First-principles data

Task: estimate the SCAN result for HfW2N3 in P-3m1 (at 16 GPa).
Answer: density of states within about 0.2 eV of the Fermi level 0.370 states/eV per atom

Task: estimate the DFT-PBEsol result for a 2D sheet of S₃Sb₂ (εxx = +4.8%, other strain components zero, x ∥ shortest lattice vector).
Answer: electron affinity 5.59 eV

Task: estimate the revPBE result for a 2D sheet of Ga₂SeTe₂.
Answer: ionization energy 4.52 eV

Experimentally, W0.5Mo0.5S2 (alloy, P63/mmc) has a band gap of 1.4 eV (photoluminescence at ambient conditions).
Q: What does HSE06@PBE give for ordered W₀.₅Mo₀.₅S₂ in P6̄m2?
A: The computed band gap is 1.40 eV.

Q: What does DFT-PBE give for the chromium aluminum niobium telluride Cr₂AlNbTe₆ in R3?
A: The net magnetic moment is 0.41 μB/atom.

Task: estimate the DFT-PBE result for As₂In₅PSb₂ in R3m ((0001) biaxial strain, ε = +1.5%).
Answer: energy relative to the unstrained cell 3.952 meV/atom and mean in-plane stress, positive in tension 1.308 GPa

Task: estimate the GFN1-xTB (tight binding) result for the tantalum tungsten molybdenum sulfide TaW₂MoS₈ in Pmm2 (+2.4% [100] uniaxial strain, lateral dimensions fixed).
Answer: density of states within about 0.4 eV of the Fermi level 0.289 states/eV per atom, energy relative to the unstrained cell 5.305 meV/atom and uniaxial stress, positive in tension 3.875 GPa

Task: estimate the SevenNet-l3i5 (machine-learned potential) result for C₆Si₅Sn in P3m1 (remark: without LO-TO splitting).
Answer: highest zone-center phonon frequency 882 cm-1